DFT results

rhombohedral GeSb₂Se₄ [R3̄m], (112̄0) facet, 9.7 Å thick layer | r²SCAN (remark: doubtful: it includes the strain energy of another functional's geometry) | surface formation energy -0.15 J m⁻²
rhombohedral ordered Sn₀.₁₂₅Si₀.₈₇₅ [R3m], Co_Si (site 4 of 7), 3.57% Co doping, +1% biaxial strain in the (0001) plane | GGA-PBE | lattice constant a 4.004 Å | cell length c 38.50 Å | average of the 4 shortest interatomic distances from the doping site 2.260 Å | relative change in volume per atom -0.956 %
monoclinic AuCu₄Al₅ [Cm], (010) facet, 4.1 Å thick layer | BLYP (remark: doubtful) | electronic DOS in a window of about ±0.2 eV centered on the Fermi energy 0.415 states/eV per atom
MgGeO3 [P1], neutral Mg vacancy (6-fold site), 30-atom cell, from the pure elements | revPBE+D3(BJ) (remark: doubtful: it includes the strain energy of another functional's geometry) | E_form 7.37 eV
tetradymite-type Sb₂SeTe₂ | PBE+D3(BJ) | lattice constant a 4.188 Å | cell length c 29.30 Å | crystallographic density D_x 6.465 g/cm³ | mean nearest-neighbour distance 2.987 Å | average spacing between neighboring layers 9.767 Å; vs observed: a = 4.188, c = 29.937 Å (302 K, diffraction)
tetragonal Nb₄CN₂ [I4/mmm] | PET-OMAD-S (machine-learned potential) (remark: without LO-TO splitting) | highest-frequency Γ mode without LO–TO splitting 696 cm^-1
tetragonal TiBrCl [P4/nmm] | SevenNet-l3i5 (machine-learned potential) | V/N 23.2 A^3/atom
hexagonal Hf₃CN₂ [P6₃22], Se_N (site 1 of 2), dopant: Se, 8.33% | optB88-vdW | electronic DOS in a window of about ±0.4 eV centered on the Fermi energy 0.263 states/eV per atom
monoclinic Hf₄TiC₂N₃ [Cm] | GGA-PBE | electronic DOS in a window of about ±0.4 eV centered on the Fermi energy 0.250 states/eV per atom
monoclinic InTeI [P2₁/c], two-dimensional structure, 2-layer slab | r2SCAN+D3(BJ) | calculated smallest direct gap 2.219 eV
rhombohedral ordered In₀.₅Ga₀.₅N [R3m] | GGA-PBE | calculated HOMO-LUMO energy gap ΔE_HL 0.093 eV
tetragonal LiFeP [P4/nmm], (100) facet, 5.5 Å thick layer | r2SCAN+rVV10 (remark: doubtful: it includes the strain energy of another functional's geometry) | surface formation energy 1.93 J m⁻²